Computed values

We ran HSE06 hybrid DFT on Y₄Au₃Li (P4/mmm) (-2.4% isotropic strain within the (001) plane) and found that its atomic volume is 23.1 A^3/atom.
When Ta3Nb3CN2 (P3m1) is calculated with r2SCAN-L, the atomic volume is 13.7 A^3/atom.
We ran r2SCAN meta-GGA on SrPtAs (P63/mmc) and found that its atomic volume is 23.7 A^3/atom.
When AlB₂P₃ (P3m1) is calculated with DFT-LDA, the atomic volume is 13.9 A^3/atom.
We ran r2SCAN meta-GGA on Mo4Rh3Pt (Cmm2) and found that its atomic volume is 14.6 A^3/atom.
We ran AM05+U on YGdAl₄ (F4̄3m) and found that its atomic volume is 20.0 A^3/atom.
We ran PET-MAD-S 1.6+D3(BJ) (machine-learned potential) on ordered In₀.₆Ga₀.₄As₀.₄P₀.₆ (R3m) and found that its atomic volume is 24.2 A^3/atom.
We ran PBEsol+D3(BJ) on BiAsTe (C2/m) (P = 1 GPa) and found that its atomic volume is 28.0 A^3/atom.
We ran PET-OMAD-S+D3(BJ) (machine-learned potential) on ordered CdBr₀.₇₅Cl₁.₂₅ (Pm) and found that its atomic volume is 24.7 A^3/atom.
We ran HSE06 hybrid DFT on InGa4PAs4 (R3m) (at 2 GPa) and found that its atomic volume is 22.9 A^3/atom.
We ran HSE06 hybrid DFT on BaCdIn₃ (I4̄m2) (-1% uniaxial strain parallel to [100]) and found that its atomic volume is 29.4 A^3/atom.
We ran BEEF-vdW on WMoS4 (P-6m2) (-1% uniaxial strain along [11-20]) and found that its atomic volume is 19.4 A^3/atom.
We ran r2SCAN meta-GGA on ScTa₅ (Cmmm) and found that its atomic volume is 18.7 A^3/atom.
We ran r2SCAN+SOC on ordered Sn₀.₈₇₅Si₀.₁₂₅ (R3m) and found that its atomic volume is 33.2 A^3/atom.
When NbS (P6̄m2) (+1% isotropic strain within the (101̄0) plane) is calculated with GGA-PBEsol, the atomic volume is 15.3 A^3/atom. In experiments on unstrained NbS (P-6m2), the volume is 15.55 Å³/atom (diffraction).
We ran r2SCAN-L on TiRhAg2 (I4/mmm) (at 4.5 GPa) and found that its atomic volume is 15.5 A^3/atom.
We ran HSE06 hybrid DFT on ZrTi₂Si₆ (C222) and found that its atomic volume is 14.8 A^3/atom.
We ran GGA-PBEsol on ordered Cs₀.₅K₀.₅Br (R3̄m) (P = 1 GPa) and found that its atomic volume is 38.1 A^3/atom.
We ran PET-OMat-S (machine-learned potential) on BaNiO₂ (Cmcm) and found that its atomic volume is 16.3 A^3/atom. Experimentally, it has a volume of 15.58 Å³/atom (diffraction).
We ran GGA-PBEsol on CoPt₂Pd (P4/mmm) and found that its atomic volume is 13.9 A^3/atom.
We ran GGA-PBEsol on Ti₃Mo₅ (P4mm) and found that its atomic volume is 15.5 A^3/atom.
We ran GGA-PBEsol on ZnSiS₃ (R3̄) and found that its atomic volume is 17.8 A^3/atom.
We ran HSE06 hybrid DFT on ordered Cd₀.₇₅Zn₀.₂₅Te₀.₇₅S₀.₂₅ (Pmm2) (+2% uniaxial strain parallel to [001]) and found that its atomic volume is 31.1 A^3/atom.
When MoSe3 (P6322) is calculated with DFT-LDA, the atomic volume is 21.9 A^3/atom.